| Formula | Space group | Case | Functional | Result | experiment |
|---|---|---|---|---|---|
| CoPdSi | P-62m, hexagonal | - | PET-OMat-S (machine-learned potential) | shear modulus (Hill average) 74.13 GPa; Young's modulus (Hill average) 196.7 GPa; elastic constant C11 271.0 GPa; elastic constant C12 143.4 GPa; elastic constant C13 154.9 GPa; elastic constant C33 255.9 GPa | - |
| AsLi2O6Ta | P4/m, tetragonal | - | MACE-MPA-0 (machine-learned potential) | shear modulus (Hill average) 107.3 GPa; Young's modulus (Hill average) 260.7 GPa; elastic constant C11 267.3 GPa; elastic constant C12 111.6 GPa; elastic constant C13 59.28 GPa; elastic constant C33 381.3 GPa | - |
| EuGaNi2Si | I4mm, tetragonal | - | PET-OMat-S (machine-learned potential) | shear modulus (Hill average) 32.29 GPa; Young's modulus (Hill average) 86.66 GPa; elastic constant C11 140.4 GPa; elastic constant C12 45.76 GPa; elastic constant C13 84.13 GPa; elastic constant C33 116.3 GPa | - |
| Au3CsIN | P3m1, trigonal | - | PET-OMAD-S (machine-learned potential) | shear modulus (Hill average) 6.04 GPa; Young's modulus (Hill average) 16.01 GPa; elastic constant C11 42.02 GPa; elastic constant C12 32.34 GPa; elastic constant C13 6.24 GPa; elastic constant C33 10.72 GPa | - |
| GeSi | P-3m1, trigonal | - | GFN1-xTB (tight binding) | shear modulus (Hill average) 37.54 GPa; Young's modulus (Hill average) 97.07 GPa; elastic constant C11 135.8 GPa; elastic constant C12 56.70 GPa; elastic constant C13 41.45 GPa; elastic constant C33 152.4 GPa | - |
| O6PbSc2Zr | P21/c, monoclinic | - | MACE-MPA-0 (machine-learned potential) | shear modulus (Hill average) 36.12 GPa; Young's modulus (Hill average) 94.61 GPa | - |
| NbW2Re | P4mm | - | PET-OMat-S (machine-learned potential) | shear modulus (Hill average) 128.7 GPa; Young's modulus (Hill average) 334.1 GPa; elastic constant C11 464.6 GPa; elastic constant C12 185.2 GPa; elastic constant C13 179.7 GPa; elastic constant C33 460.3 GPa | - |
| CoFeNi2 | Cmmm, orthorhombic | - | PET-OMat-S (machine-learned potential) | shear modulus (Hill average) 85.81 GPa; Young's modulus (Hill average) 221.8 GPa; Poisson's ratio (Hill average) 0.292; longitudinal speed of sound in a polycrystal 5.781 km/s; transverse speed of sound in a polycrystal 3.133 km/s; elastic Debye temperature 467.6 K | - |
| AlAs2Ga2P | P3m1, trigonal | - | GFN1-xTB (tight binding) | shear modulus (Hill average) 31.41 GPa; Young's modulus (Hill average) 80.18 GPa; elastic constant C11 110.2 GPa; elastic constant C12 41.66 GPa; elastic constant C13 32.52 GPa; elastic constant C33 104.8 GPa | - |
| La2Pd4Ga3Al3 | P6/mmm | - | PET-OMat-S (machine-learned potential) | shear modulus (Hill average) 48.19 GPa; Young's modulus (Hill average) 124.8 GPa; elastic constant C11 157.0 GPa; elastic constant C12 66.82 GPa; elastic constant C13 71.03 GPa; elastic constant C33 180.5 GPa | - |
| AlSb | - | cell parameters taken from GaSb | PET-OMat-S (machine-learned potential) | shear modulus (Hill average) 28.19 GPa; Young's modulus (Hill average) 71.35 GPa; elastic constant C11 76.35 GPa; elastic constant C12 37.93 GPa; elastic constant C44 36.45 GPa; Poisson's ratio (Hill average) 0.266 | unstrained AlSb (F-43m): Young's modulus 83 GPa (polycrystal, 298 K), Poisson's ratio 0.268 (isotropic average of measured elastic constants); unstrained AlSb (cubic ZnS structure, F-43m): C44 41.6 GPa; unstrained AlSb (cubic, F-43m): C11 87.7 GPa; unstrained AlSb (sphalerite, F-43m): C12 44.29 GPa (300 K, ultrasonic wave propagation); unstrained AlSb (zincblende, F-43m): shear modulus 31.1 GPa (isotropic polycrystal average) |
| ScTaGeO | P-6m2 | - | MACE-MPA-0 (machine-learned potential) | shear modulus (Hill average) 53.23 GPa; Young's modulus (Hill average) 143.0 GPa; elastic constant C11 232.3 GPa; elastic constant C12 103.7 GPa; elastic constant C13 123.1 GPa; elastic constant C33 203.1 GPa | - |
| B3 MgTe | - | - | PET-OMat-S (machine-learned potential) | shear modulus (Hill average) 8.60 GPa; Young's modulus (Hill average) 23.55 GPa; elastic constant C11 36.14 GPa; elastic constant C12 26.89 GPa; elastic constant C44 13.01 GPa; Poisson's ratio (Hill average) 0.369 | - |
| Be2Ta | Fd-3m, cubic | under an applied pressure of 9 GPa | SevenNet-l3i5 (machine-learned potential) | shear modulus (Hill average) 78.00 GPa; Young's modulus (Hill average) 209.5 GPa; elastic constant C11 332.2 GPa; elastic constant C12 167.1 GPa; elastic constant C44 75.11 GPa | - |
| zincblende CdSe | - | - | DFT-LDA | shear modulus (Hill average) 16.27 GPa; Young's modulus (Hill average) 44.66 GPa; elastic constant C11 70.51 GPa; elastic constant C12 51.94 GPa; elastic constant C44 23.69 GPa | CdSe (F-43m): Young's modulus 53 GPa (film, on GaSb (211)B substrate, nanoindentation); CdSe (P63mc): shear modulus 15.3 GPa |
| BiLi2NbO6 | R-3, rhombohedral | - | PET-OMAD-S (machine-learned potential) | shear modulus (Hill average) 72.46 GPa; Young's modulus (Hill average) 180.7 GPa; elastic constant C11 209.9 GPa; elastic constant C12 48.11 GPa; elastic constant C13 88.22 GPa; elastic constant C33 207.2 GPa | - |
| Ti3CN2 | C2/c | - | GFN1-xTB (tight binding) | shear modulus (Hill average) 117.9 GPa; Young's modulus (Hill average) 305.0 GPa; Poisson's ratio (Hill average) 0.294; longitudinal speed of sound in a polycrystal 8.652 km/s; transverse speed of sound in a polycrystal 4.676 km/s; elastic Debye temperature 735.5 K | - |
| KSnAs | P63mc | - | PET-OMat-S (machine-learned potential) | shear modulus (Hill average) 14.38 GPa; Young's modulus (Hill average) 35.79 GPa; elastic constant C11 49.16 GPa; elastic constant C12 17.30 GPa; elastic constant C13 12.18 GPa; elastic constant C33 33.71 GPa | - |
| LaYS3 | P3m1 | - | PET-OMAD-S (machine-learned potential) | shear modulus (Hill average) 17.63 GPa; Young's modulus (Hill average) 48.47 GPa; elastic constant C11 87.73 GPa; elastic constant C12 64.97 GPa; elastic constant C13 50.09 GPa; elastic constant C33 78.85 GPa | - |
| AlGaIn2O6 | R3, rhombohedral | - | MACE-MPA-0 (machine-learned potential) | shear modulus (Hill average) 79.50 GPa; Young's modulus (Hill average) 207.9 GPa; elastic constant C11 314.4 GPa; elastic constant C12 152.3 GPa; elastic constant C13 109.7 GPa; elastic constant C33 262.9 GPa | - |
| In2NP | P3m1, trigonal | - | PET-MAD-S 1.6 (machine-learned potential) | shear modulus (Hill average) 35.98 GPa; Young's modulus (Hill average) 95.22 GPa; elastic constant C11 141.7 GPa; elastic constant C12 64.99 GPa; elastic constant C13 55.22 GPa; elastic constant C33 176.4 GPa | - |
| GaInN4Sc2 | Cmmm, orthorhombic | - | SevenNet-l3i5 (machine-learned potential) | shear modulus (Hill average) 104.4 GPa; Young's modulus (Hill average) 263.7 GPa; Poisson's ratio (Hill average) 0.263; longitudinal speed of sound in a polycrystal 7.377 km/s; transverse speed of sound in a polycrystal 4.182 km/s; elastic Debye temperature 613.5 K | - |
| InO6Sc3 | Cm, monoclinic | - | SevenNet-0 (machine-learned potential) | shear modulus (Hill average) 48.25 GPa; Young's modulus (Hill average) 129.6 GPa; Poisson's ratio (Hill average) 0.343; longitudinal speed of sound in a polycrystal 6.680 km/s; transverse speed of sound in a polycrystal 3.265 km/s; elastic Debye temperature 468.2 K | - |
| Bi2NbTa | Imm2, orthorhombic | - | PET-OMAD-S (machine-learned potential) | shear modulus (Hill average) 43.24 GPa; Young's modulus (Hill average) 115.6 GPa; Poisson's ratio (Hill average) 0.337; longitudinal speed of sound in a polycrystal 3.699 km/s; transverse speed of sound in a polycrystal 1.837 km/s; elastic Debye temperature 217.7 K | - |
| YTiFe4 | F-43m | - | PET-OMat-S (machine-learned potential) | shear modulus (Hill average) 50.59 GPa; Young's modulus (Hill average) 128.7 GPa; elastic constant C11 153.6 GPa; elastic constant C12 64.55 GPa; elastic constant C44 55.07 GPa; Poisson's ratio (Hill average) 0.272 | - |
| Ge2HfO8Zr | Pmmm, orthorhombic | - | MACE-MPA-0 (machine-learned potential) | shear modulus (Hill average) 93.30 GPa; Young's modulus (Hill average) 240.4 GPa | - |
| Hg2SSe | Cc, monoclinic | - | PET-OMat-S+D3(BJ) (machine-learned potential) | shear modulus (Hill average) 12.89 GPa; Young's modulus (Hill average) 35.58 GPa; highest zone-centre vibration of the computed cell 261.8 cm⁻¹; energy relative to the Pmc21 order 2.029 meV/atom; Poisson's ratio (Hill average) 0.380; longitudinal speed of sound in a polycrystal 2.948 km/s | - |
| HgMgO3Zn | P3m1, trigonal | - | MACE-MPA-0 (machine-learned potential) | shear modulus (Hill average) 28.77 GPa; Young's modulus (Hill average) 78.43 GPa; elastic constant C11 140.6 GPa; elastic constant C12 67.54 GPa; elastic constant C13 64.16 GPa; elastic constant C33 192.5 GPa | - |
| Rh3Ti | Pm-3m, cubic | - | MACE-MPA-0 (machine-learned potential) | shear modulus (Hill average) 113.2 GPa; Young's modulus (Hill average) 290.6 GPa; elastic constant C11 330.4 GPa; elastic constant C12 169.7 GPa; elastic constant C44 142.5 GPa; Poisson's ratio (Hill average) 0.283 | - |
| FeSbV | F-43m, cubic | cell parameters taken from NbFeSb | WC | shear modulus (Hill average) 44.17 GPa; Young's modulus (Hill average) 117.7 GPa; elastic constant C11 221.2 GPa; elastic constant C12 64.84 GPa; elastic constant C44 29.56 GPa | - |
| Al3Co2CuRu2 | P2/m, monoclinic | - | SevenNet-0 (machine-learned potential) | shear modulus (Hill average) 60.23 GPa; Young's modulus (Hill average) 160.3 GPa; Poisson's ratio (Hill average) 0.331; longitudinal speed of sound in a polycrystal 5.613 km/s; transverse speed of sound in a polycrystal 2.822 km/s; elastic Debye temperature 403.3 K | - |
| AlHfNbY | Pmm2, orthorhombic | - | PET-OMat-S (machine-learned potential) | shear modulus (Hill average) 13.37 GPa; Young's modulus (Hill average) 38.04 GPa; Poisson's ratio (Hill average) 0.423; longitudinal speed of sound in a polycrystal 3.675 km/s; transverse speed of sound in a polycrystal 1.343 km/s; elastic Debye temperature 162.8 K | - |